Ga2PAs [No. 160] (lattice fixed to that of In2PAs) was studied in PET-OMat-S+D3(BJ) (machine-learned potential) (remark: without LO-TO splitting), where its highest zone-center phonon equals 266 cm-1. Within PBE0@PBE, NaInBr4 [No. 166] is found to have a theoretical band gap of 2.17 eV. W2TeO9 [No. 65] (+3% shear deformation between [100] and [001]) was studied in PET-OMat-S (machine-learned potential), where its energy relative to the unstrained cell equals 2.588 meV/atom and its shear stress equals 1.794 GPa. Within PW91, wurtzite GaAs [P63mc] (-0.75% uniaxial strain along [0001]) (remark: without LO-TO splitting) is found to have a highest zone-center phonon of 256 cm-1. Experimentally, GaAs (P63mc) has a highest zone-centre phonon of 267 cm⁻¹ (nanostructure, Raman scattering at room temperature). Within SevenNet-l3i5+D3(BJ) (machine-learned potential), cubic perovskite KMgF3 [Pm-3m] (+1% biaxial strain in the (110) plane, other dimensions held) (remark: without LO-TO splitting) is found to have a highest zone-center phonon of 441 cm-1. Measurements on unstrained KMgF3 (Pm-3m) find a highest zone-centre phonon of 456.7 cm⁻¹ (single crystal, infrared reflectivity at room temperature). Ba2ZrTiO6 [I4mm] (on the lattice of Pb2ZrTiO6) was studied in LDA (remark: without LO-TO splitting), where its highest zone-center phonon equals 832 cm-1. Within PBE, Cu2HgSnS4 [No. 82] is found to have a formation energy of -0.30 eV/atom. Cs5RbBr6 [No. 10] was studied in PET-MAD-S 1.6 (machine-learned potential), where its shear modulus (Hill average) equals 9.69 GPa and its Young's modulus (Hill average) equals 23.54 GPa.